| formula | space group | method | result | lab value |
|---|---|---|---|---|
| NiLi3F6 | No. 12 | r2SCAN+U | calculated minimum direct energy gap 1.08 eV | - |
| AgAsS2 | No. 14 | DFT (PBE) | calculated minimum direct energy gap 1.51 eV | AgAsS2 (phase not stated): smallest direct gap = 2.14 eV (293 K, photoconductivity spectral maximum) |
| KNaNb2O6 | R3 | r2SCANh | calculated minimum direct energy gap 5.39 eV; mass per unit volume 4.11 g/cm³; energy above the lowest-energy combination of other phases 31 meV atom⁻¹ | Na0.5K0.5NbO3 (alloy, Amm2): density = 4.46 g/cm³ (ceramic, hot pressed, 98.9% dense) |
| Na2Mn2MoN4 | I-42m | HSE06 hybrid DFT | calculated minimum direct energy gap 2.18 eV | - |
| LaLiRb2Br6 | No. 225 | HSE06 hybrid DFT | calculated minimum direct energy gap 5.33 eV | - |
| Au2CsP | No. 129 | HSE06 hybrid DFT | calculated minimum direct energy gap 0.81 eV | - |
| Ba2TeSe3 | No. 7 | HSE06 hybrid DFT | calculated minimum direct energy gap 1.49 eV | - |
| TiO2(B) | No. 12 | HSE06 hybrid DFT | calculated minimum direct energy gap 4.58 eV | TiO2 (anatase, I41/amd): smallest direct gap = 3.98 eV (experiment quoted from earlier work) |
| AuBaBr | No. 62 | HSE06 hybrid DFT | calculated minimum direct energy gap 1.05 eV | - |
| Rb2KTlTe4 | P-6m2 | HSE06 hybrid DFT | calculated minimum direct energy gap 1.42 eV | - |
| hexagonal BaF2 | - | PBE0 | calculated minimum direct energy gap 8.99 eV; mass per unit volume 5.66 g/cm³; energy above the lowest-energy combination of other phases 134 meV atom⁻¹ | BaF2 (fluorite, Fm-3m): smallest direct gap = 11.0 eV (single crystal, Γ15-Γ1 interband transition, above exciton peak, reflection spectra), density = 4.88 g/cm³ (single crystal, theoretical (X-ray) density) |
| CdLu2Li2Te5 | No. 156 | HSE06 hybrid DFT | calculated minimum direct energy gap 2.64 eV; mass per unit volume 6.31 g/cm³; energy above the lowest-energy combination of other phases 0 meV atom⁻¹ | - |
| NaYTe2 | I41/amd | HSE06 hybrid DFT | calculated minimum direct energy gap 1.70 eV | - |
| SbBr3Cl2 | No. 194 | HSE06 hybrid DFT | calculated minimum direct energy gap 2.08 eV | - |
| NaMoOF2 | Imma | HSE06 hybrid DFT | calculated minimum direct energy gap 2.94 eV | - |
| AgI | No. 156 | HSEsol | calculated minimum direct energy gap 1.41 eV; mass per unit volume 5.82 g/cm³; energy above the lowest-energy combination of other phases 30 meV atom⁻¹ | AgI (P63mc): band gap = 2.8 eV; AgI (iodargyrite, P63mc): density = 5.69 g/cm³ |
| Cr5Ga | C2/m | HSE06 hybrid DFT | calculated minimum direct energy gap 0.79 eV | - |
| NaY2NbO6 | R3 | r2SCANh | calculated minimum direct energy gap 5.46 eV; mass per unit volume 4.83 g/cm³ | - |
| AlCuCs2F6 | No. 166 | r2SCAN meta-GGA | calculated minimum direct energy gap 2.17 eV | - |
| AgCO2 | P21/c | r2SCAN+rVV10 | calculated minimum direct energy gap 2.73 eV | - |
| ReBaO4Br | No. 31 | HSE06 hybrid DFT | calculated minimum direct energy gap 3.93 eV | - |
| Sr2CuO2Br | R-3m | r2SCANh | calculated minimum direct energy gap 3.83 eV; mass per unit volume 4.37 g/cm³; energy above the lowest-energy combination of other phases -14 meV atom⁻¹ | - |
| AgRb2F6 | No. 139 | r2SCAN meta-GGA | calculated minimum direct energy gap 0.61 eV | - |
| BeYRbF6 | No. 11 | HSE06 hybrid DFT | calculated minimum direct energy gap 9.94 eV | - |